Computed values

DFT-PBE gives Cl6 Sb1 Tl3 (Fm-3m) (under an applied pressure of 6 GPa) a length of lattice vector a of 10.57 Å, a crystal density of 5.322 g/cm^3 and an average nearest-neighbor distance of 2.810 Å.

DFT-PBEsol predicts that rubidium hexaiodopalladate (Fm-3m) (uniaxially strained by +1.5% along [111]) has a length of lattice vector a of 11.07 Å, a crystal density of 5.086 g/cm^3, an average nearest-neighbor distance of 2.950 Å, a shortest Rb–neighbor distance in the first coordination shell of 3.891 Å, a first-shell Rb bond distance (max.) of 3.945 Å and an average transverse strain of -0.368 %. Experimentally, unstrained Rb2PdI6 (Fm-3m) has a = 11.185 Å (diffraction).

DFT-PBE predicts that C2 Mo1 Si1 (P-4m2) ((001)-plane biaxial strain: +1%) has a length of lattice vector a of 3.172 Å, a length of lattice vector c of 4.766 Å, a crystal density of 5.128 g/cm^3, an average nearest-neighbor distance of 1.955 Å, a shortest Mo–neighbor distance in the first coordination shell of 2.046 Å and a first-shell Mo bond distance (max.) of 2.046 Å.

PBE+D3(BJ) predicts that platinum disulfide (P-3m1) has a length of lattice vector a of 3.579 Å, a length of lattice vector c of 4.669 Å, a crystal density of 8.309 g/cm^3, an average nearest-neighbor distance of 2.392 Å, a shortest Pt–neighbor distance in the first coordination shell of 2.392 Å and a first-shell Pt bond distance (max.) of 2.392 Å. Experimentally, it has a = 3.543, c = 5.039 Å (Cd(OH)2 type, 293 K, X-ray powder diffraction) and a density of 7.83 g/cm³.

DFT-PBE gives Cr2 Mo1 N4 W1 (Cm) ((100)-plane biaxial strain: +1.2%) (remark: doubtful: the cells may differ in a second way, such as a distortion that only some of them made, so their differences needn't come from the stated change) a length of lattice vector a of 12.01 Å, an average nearest-neighbor distance of 2.061 Å, a shortest W–neighbor distance in the first coordination shell of 2.084 Å, a first-shell W bond distance (max.) of 2.155 Å and a lattice strain perpendicular to the (100) planes of -0.528 %.

DFT-PBEsol gives LuNi2B2C (I4/mmm) (+2.4% biaxial strain in the (110) plane) a length of lattice vector a of 3.453 Å, a length of lattice vector c of 10.72 Å, a crystal density of 8.475 g/cm^3, an average nearest-neighbor distance of 1.849 Å, a shortest C–neighbor distance in the first coordination shell of 1.507 Å and a first-shell C bond distance (max.) of 1.507 Å. Experimentally, unstrained LuNi2B2C (I4/mmm) has a = 3.464, c = 10.631 Å (diffraction).

DFT-PBEsol gives In4 S1 Se3 (Pm-3m) a length of lattice vector a of 5.763 Å, a crystal density of 6.318 g/cm^3, an average nearest-neighbor distance of 2.881 Å, a shortest S–neighbor distance in the first coordination shell of 2.881 Å and a first-shell S bond distance (max.) of 2.881 Å.

DFT-PBEsol gives hafnium oxide (P42/nmc) (uniaxially strained by -1% along [001]) a length of lattice vector a of 3.569 Å, a length of lattice vector c of 5.093 Å, a crystal density of 10.78 g/cm^3, an average nearest-neighbor distance of 2.071 Å, a shortest Hf–neighbor distance in the first coordination shell of 2.071 Å and a first-shell Hf bond distance (max.) of 2.071 Å. As measured, unstrained HfO2 (phase not stated) has a density of 10.2 g/cm³.

DFT-PBEsol gives O8 Ti3 V1 (Cmmm) ((100)-plane biaxial strain: -2.4%) a length of lattice vector a of 6.519 Å, a length of lattice vector b of 6.338 Å, a length of lattice vector c of 5.688 Å, a crystal density of 4.558 g/cm^3, an average nearest-neighbor distance of 1.900 Å and a shortest Ti–neighbor distance in the first coordination shell of 1.916 Å.

DFT-r2SCAN gives As2 Ga1 In1 (P3m1) ((11-20)-plane biaxial strain: +0.75%) a length of lattice vector a of 4.170 Å, a length of lattice vector c of 6.915 Å, a crystal density of 5.366 g/cm^3, an average nearest-neighbor distance of 2.515 Å, a shortest In–neighbor distance in the first coordination shell of 2.599 Å and a first-shell In bond distance (max.) of 2.661 Å.

DFT-PBEsol predicts that Al2 As1 P1 (R3m) ((0001)-plane biaxial strain: +2%) has a length of lattice vector a of 4.020 Å, a length of lattice vector c of 19.11 Å, a crystal density of 2.977 g/cm^3, an average nearest-neighbor distance of 2.409 Å, a shortest P–neighbor distance in the first coordination shell of 2.373 Å and a first-shell P bond distance (max.) of 2.429 Å.

DFT-PBEsol predicts that Sc2InGaO6 (R3) (-1.5% biaxial strain in the (0001) plane) has a length of lattice vector a of 5.221 Å, a length of lattice vector c of 14.21 Å, a crystal density of 5.503 g/cm^3, an average nearest-neighbor distance of 2.003 Å, a shortest In–neighbor distance in the first coordination shell of 2.099 Å and a first-shell In bond distance (max.) of 2.249 Å.

DFT-PBE predicts that Ge1 O4 Ti1 (Cmmm) ((001)-plane biaxial strain: -1.6%) has a length of lattice vector a of 6.374 Å, a length of lattice vector b of 6.401 Å, a length of lattice vector c of 2.949 Å, a crystal density of 5.092 g/cm^3, an average nearest-neighbor distance of 1.922 Å and a shortest Ti–neighbor distance in the first coordination shell of 1.946 Å.

DFT-PBEsol predicts that Cu1 Ga1 La4 O8 (C2/m) has a length of lattice vector a of 12.49 Å, a length of lattice vector b of 5.385 Å, a length of lattice vector c of 5.724 Å, a crystal density of 7.044 g/cm^3, an average nearest-neighbor distance of 2.123 Å and a conventional unit cell angle β of 90.66 °.

DFT-PBE predicts that Ba2ZrSnO6 (P4/mmm) (at 12 GPa) has a length of lattice vector a of 5.802 Å, a length of lattice vector c of 4.129 Å, a crystal density of 6.937 g/cm^3, an average nearest-neighbor distance of 2.220 Å, a shortest Sn–neighbor distance in the first coordination shell of 2.042 Å and a first-shell Sn bond distance (max.) of 2.065 Å.

DFT-PBEsol gives Ni1 Pt1 Si1 (P63/mmc) (under an applied pressure of 10 GPa) a length of lattice vector a of 3.933 Å, a length of lattice vector c of 5.347 Å, a crystal density of 13.07 g/cm^3 and an average nearest-neighbor distance of 2.392 Å.